Simulation summary

silicon diselenide in P-3m1, No. 164 was studied in HSE06+D3(BJ) (remark: doubtful: it includes the strain energy of another functional's geometry), where its heat of formation equals -0.4 eV atom⁻¹. Measurements on SiSe2 (Ibam) find a formation enthalpy of -180 kJ/mol, or -0.61 eV/atom (298 K, thermochemical tables).

AgIrS2 in P-3m1, No. 164 was studied in hybrid DFT (HSE06), where its heat of formation equals -0.3 eV atom⁻¹.